First-principles data

Crystal & Symmetry & Case & Method & Remark & Result & experiment \\
\hline
NpSn$_{3}$ & No. 123 & (100) plane strained biaxially by +1.5% & PBEsol & - & N(E) within ~0.4 eV of E$_{F}$ 1.784 states/eV per atom; maximum spin magnetic moment on a single atom 3.686 μB; strain energy per atom 3.329 meV atom⁻¹; average in-plane stress (tensile positive) 1.560 GPa & unstrained NpSn3 (AuCu3 type, Pm-3m): ordered moment = 0.29 μB (for Np, from Mössbauer effect, not neutrons) \\
Pt$_{7}$Ge$_{3}$Si & No. 187 & in the unit cell of Ni$_{7}$Ge$_{3}$Si & r2SCAN & - & N(E) within ~0.4 eV of E$_{F}$ 0.274 states/eV per atom & - \\
Sr2CuFeO3S & P4/nmm & - & PBEsol & - & N(E) within ~0.4 eV of E$_{F}$ 0.363 states/eV per atom; degree of spin polarisation around E$_{F}$ -69.00 %; maximum spin magnetic moment on a single atom 3.394 μB & ordered moment = 3.42 μB (for Fe, 1.5 K, neutron powder diffraction) \\
Cu4Ag2Al9 & P-1 & - & PBEsol & - & N(E) within ~0.4 eV of E$_{F}$ 0.320 states/eV per atom; relative energy vs. C2 ordering -0.065 meV atom⁻¹ & - \\
Cr$_{4}$Al$_{2}$SiC & No. 187 & P = 6 GPa & BEEF-vdW & - & N(E) within ~0.4 eV of E$_{F}$ 0.927 states/eV per atom; degree of spin polarisation around E$_{F}$ 1.38 %; maximum spin magnetic moment on a single atom 0.427 μB & - \\
Cu$_{2}$CdSnS$_{3}$Se & No. 9 & - & r2SCAN-L & - & N(E) within ~0.4 eV of E$_{F}$ 0.339 states/eV per atom & - \\
Sn5Si8C & R3m & - & PBEsol & - & N(E) within ~0.4 eV of E$_{F}$ 0.196 states/eV per atom & - \\
ordered Pt$_{2}$AuSe$_{1.5}$S$_{1.5}$ & No. 156 & - & LDA & - & N(E) within ~0.4 eV of E$_{F}$ 0.325 states/eV per atom & - \\
D024 TiPt3 & P63/mmc & -2% biaxial strain in the (0001) plane & PBEsol & doubtful: the average over energy may be far from the value at the Fermi level itself, and can even change the other way & N(E) within ~0.4 eV of E$_{F}$ 0.553 states/eV per atom & - \\
La$_{3}$Ni$_{2}$S$_{6}$ & No. 139 & +2.4% (001) biaxial strain, out-of-plane dimension fixed & r2SCAN+rVV10+SOC & - & N(E) within ~0.4 eV of E$_{F}$ 0.481 states/eV per atom; strain energy per atom 16.04 meV atom⁻¹; average in-plane stress (tensile positive) 4.582 GPa & - \\
C$_{6}$H$_{8}$N$_{2}$Te$_{2}$ & No. 14 & P = 4.5 GPa & rev-vdW-DF2 & - & N(E) within ~0.4 eV of E$_{F}$ 0.093 states/eV per atom & - \\
CrZn$_{12}$ & No. 204 & - & BLYP & not the ground state & N(E) within ~0.4 eV of E$_{F}$ 0.400 states/eV per atom; degree of spin polarisation around E$_{F}$ 0.55 %; maximum spin magnetic moment on a single atom 2.728 μB & - \\
ordered Sn$_{0.5}$Si$_{0.5}$C$_{2}$As$_{4}$ & No. 215 & - & r2SCAN+D3(BJ) & - & N(E) within ~0.4 eV of E$_{F}$ 0.834 states/eV per atom & - \\
Pb7Si2C3 & P3m1 & - & r2SCAN & - & N(E) within ~0.4 eV of E$_{F}$ 0.373 states/eV per atom & - \\
ordered SnS$_{1.25}$Se$_{0.5}$Te$_{0.25}$ & No. 156 & -0.75% [11$\bar{2}$0] uniaxial strain & HSE06+D3(BJ) & - & N(E) within ~0.4 eV of E$_{F}$ 0.096 states/eV per atom & - \\
HfMo3Se2Te6 & P3m1 & - & LDA & - & N(E) within ~0.4 eV of E$_{F}$ 0.266 states/eV per atom & - \\
Zr$_{4}$Ti$_{4}$CuAg$_{3}$ & No. 8 & (010) plane strained biaxially by +3% & PBEsol & - & N(E) within ~0.4 eV of E$_{F}$ 0.905 states/eV per atom; strain energy per atom 13.40 meV atom⁻¹; average in-plane stress (tensile positive) 3.760 GPa & - \\
TiSn$_{3}$SSe$_{7}$ & No. 6 & (001) plane strained biaxially by -2.4% & HSE06+D3(BJ) & - & N(E) within ~0.4 eV of E$_{F}$ 0.159 states/eV per atom & - \\
ordered HgS$_{0.375}$Se$_{0.5}$Te$_{0.125}$ & No. 123 & - & TM & doubtful & N(E) within ~0.4 eV of E$_{F}$ 0.389 states/eV per atom & - \\
cobalt gold nitride Co₃AuN & #115 & - & PBEsol+SOC & not the ground state; doubtful: the average over energy may be far from the value at the Fermi level itself, and can even change the other way & N(E) within ~0.4 eV of E$_{F}$ 1.555 states/eV per atom & - \\
NbWSe$_{2}$Te$_{2}$ & No. 156 & (0001) plane strained biaxially by +1% & r2SCAN & doubtful: the average over energy may be far from the value at the Fermi level itself, and can even change the other way & N(E) within ~0.4 eV of E$_{F}$ 0.436 states/eV per atom & - \\
Rh$_{4}$CuZnGa$_{2}$ & No. 123 & 100% unlike-species pairs, P4/mmm ordering & vdW-DF-C09 & - & N(E) within ~0.4 eV of E$_{F}$ 0.657 states/eV per atom & - \\
Zr2SeS & P-3m1 & - & SOGGA & - & N(E) within ~0.4 eV of E$_{F}$ 0.417 states/eV per atom & - \\
Ta2TiWCo8 & P-4m2 & - & r2SCAN & - & N(E) within ~0.4 eV of E$_{F}$ 1.062 states/eV per atom; degree of spin polarisation around E$_{F}$ -12.60 %; maximum spin magnetic moment on a single atom 1.544 μB & - \\
RhMnNi$_{2}$Se$_{8}$ & No. 12 & - & PBEsol & not the ground state & N(E) within ~0.4 eV of E$_{F}$ 0.455 states/eV per atom; degree of spin polarisation around E$_{F}$ -3.02 %; maximum spin magnetic moment on a single atom 3.283 μB & - \\
ordered TaMoS$_{3.5}$Te$_{0.5}$ & No. 156 & - & r2SCAN & - & N(E) within ~0.4 eV of E$_{F}$ 0.348 states/eV per atom & - \\
Sn$_{3}$Mo$_{2}$SSe$_{9}$ & No. 156 & - & rev-vdW-DF2 & - & N(E) within ~0.4 eV of E$_{F}$ 0.409 states/eV per atom & - \\
Y$_{6}$AsBi$_{3}$Sb$_{2}$ & No. 5 & -1.5% [100] uniaxial strain & r2SCAN & - & N(E) within ~0.4 eV of E$_{F}$ 0.128 states/eV per atom; strain energy per atom 1.772 meV atom⁻¹; axial stress under uniaxial loading (tensile positive) -1.251 GPa & - \\
GaAs & No. 63 & - & OFR2 & - & N(E) within ~0.4 eV of E$_{F}$ 0.351 states/eV per atom & - \\
LaSe$_{5}$ & No. 63 & - & rev-vdW-DF2 & - & N(E) within ~0.4 eV of E$_{F}$ 0.446 states/eV per atom & - \\
Cu$_{8}$Al$_{3}$ & No. 12 & - & TM & - & N(E) within ~0.4 eV of E$_{F}$ 0.279 states/eV per atom & - \\
Y$_{3}$VCo$_{8}$ & No. 160 & - & r2SCAN & - & N(E) within ~0.4 eV of E$_{F}$ 0.911 states/eV per atom; degree of spin polarisation around E$_{F}$ -35.61 %; maximum spin magnetic moment on a single atom 1.962 μB & - \\